1. MgCd₂Te₃ (C2, monoclinic), +3% shear deformation between [100] and [010]: hybrid DFT (HSE06) calculated E_gap 1.49 eV
2. NiCuAl₂ (Imm2, orthorhombic), +2% biaxial strain parallel to (001): AM05 calculated E_gap 0.00 eV
3. PuGa₂ (P6/mmm, hexagonal): rev-vdW-DF2 calculated E_gap 0.00 eV
4. SrAu₂GaAl (I4̄m2, tetragonal), in the SrPt₂GaAl lattice: DFT (PBEsol) calculated E_gap 0.00 eV
5. PdAgSn (P4mm), at 4 GPa: DFT (PBEsol) DOS within ~0.2 eV of EF 0.288 states/eV per atom
6. Co₃CuAl₄ (P4/mmm, tetragonal), -1.2% [100] uniaxial strain: DFT (PBEsol) DOS within ~0.2 eV of EF 0.385 states/eV per atom, E_strain 1.201 meV/atom, σ (uniaxial, tension positive) -2.680 GPa
7. Cu₂GeS₃ (Imm2, orthorhombic), P = 2.5 GPa: DFT (PBEsol) DOS within ~0.2 eV of EF 0.089 states/eV per atom
8. Sc2InO (R-3m): DFT (PBEsol) bulk elastic modulus 109 GPa
9. ZnO (P3m1, trigonal), -1.2% [112̄0] uniaxial strain: DFT (PBEsol) mean atomic volume 11.8 Å³/atom [experimental value: unstrained ZnO (P63mc): volume 11.90 Å³/atom (293 K, diffraction)]
10. Co₂Al₃ (I4/mmm, tetragonal), P = 4.5 GPa: hybrid DFT (HSE06) calculated E_gap 0.00 eV
11. BC8 Si, +2.4% [001] uniaxial strain: DFT (PBEsol) E_strain 5.185 meV/atom, σ (uniaxial, tension positive) 3.810 GPa
12. TiSn₂S₄Se₂ (C2/m, monoclinic), in the ZrSn₂S₄Se₂ lattice: hybrid DFT (HSE06) calculated lowest direct band-gap energy E_dir 0.980 eV
13. FeCoNi3 (Imm2): DFT (r2SCAN) mean atomic volume 10.8 Å³/atom
14. Gd₂CN₂O₂ (P3̄m1, trigonal), -1.6% biaxial strain parallel to (0001): DFT (PBEsol) lattice strain Δd/d0 of the (0001) planes 1.261 %
15. ordered Si₀.₅Sn₀.₅ (F4̄3m, cubic), +1.5% biaxial strain parallel to (111): PBEsol+SOC (remark: doubtful: the gap is so narrow that the bands may be crossed or inverted) calculated E_gap 0.03 eV
16. Pd₃Cu₃Sn₂ (Pmmm, orthorhombic): DFT (PBEsol) heat of formation -0.30 eV atom⁻¹